DFT-PBEsol gives ordered Ge0.5Si5.5C in R3m (+2.4% biaxial strain in the (0001) plane) an out-of-plane strain ε⊥ for the (0001) orientation of -1.027 %.

r2SCAN+rVV10 gives ScN in P63/mmc an atomic volume of 11.7 A^3/atom. As measured, ScN (Fm-3m) has a volume of 10.94 Å³/atom (diffraction).

SevenNet-0 (machine-learned potential) gives Mn3 Pt1 in P-4m2 (remark: doubtful) an atomic volume of 12.8 A^3/atom. When Mn3 Pt1 (Pm-3m) is measured, the volume is 14.08 Å³/atom (diffraction).

PBE+D3(BJ) gives Li1 Nb1 O6 Sb2 in P4mm a directionally averaged hole effective mass (harmonic mean) of 1.044 m_e.

CHGNet 0.3.0 (machine-learned potential) predicts that rock-salt VN has an energy per atom referenced to the WC-type structure of 43.62 meV per atom.

DFT-PBE gives O4 Si1 Zr1 in P-42_1m (at 2.5 GPa) a theoretical E_gap of 2.70 eV. As measured, O4 Si1 Zr1 (phase not stated) at ambient pressure has a band gap of 6.5 eV (approximate).

PBE0 predicts that wurtzstannite Cu2CdGeS4 has a theoretical minimum vertical band gap of 2.449 eV. Experimentally, it has a band gap of 2.0 eV (wurtz-stannite, 300 K, average or recommended value).

SevenNet-0+D3(BJ) (machine-learned potential) predicts that Ag1 O1 Rb1 in I4/mmm has an atomic volume of 24.5 A^3/atom. Experimentally, it has a volume of 23.74 Å³/atom (diffraction).

DFT-r2SCAN gives ordered GaTe0.25Se0.25S0.5 in Fmm2 an atomic volume of 24.7 A^3/atom.

BLYP gives ordered K0.5Li0.5HS in P-4m2 (at 12 GPa) a directionally averaged hole effective mass (harmonic mean) of 1.150 m_e.

PET-OMat-S (machine-learned potential) predicts that Al2 B2 N3 P1 in P3m1 has an atomic volume of 10.0 A^3/atom.

PBE+D3(BJ) predicts that Br2 Cu1 I2 Sb1 in P2/m (at 1.5 GPa) has a theoretical minimum vertical band gap of 0.255 eV.

DFT-PBE gives cubic InN a θD from the mean sound velocity of 360.3 K. In experiments on InN (P63mc), the Debye temperature is 660 K (calorimetric, fit over narrow temperature range, heat capacity Debye fit).

rev-vdW-DF2 gives h-BN in P63/mmc (+1.5% uniaxial strain along [0001]) a theoretical minimum vertical band gap of 3.604 eV. In experiments on BN (hexagonal (h-BN), P63/mmc), the smallest direct gap is 6.45 eV (film, doped, 300 K, photocurrent excitation spectroscopy).

B3LYP gives O4 Si1 Ti1 in P2 (+3% biaxial strain in the (100) plane) a theoretical E_gap of 5.80 eV.

DFT (LDA) gives S4 Sn1 V1 in P2/m (-1.5% biaxial strain in the (100) plane) a density of states within about 0.2 eV of the Fermi energy of 0.462 states/eV per atom, an electron spin polarization in an energy window around EF of 47.78 % and a maximum atom-resolved spin moment of 0.803 Bohr magnetons.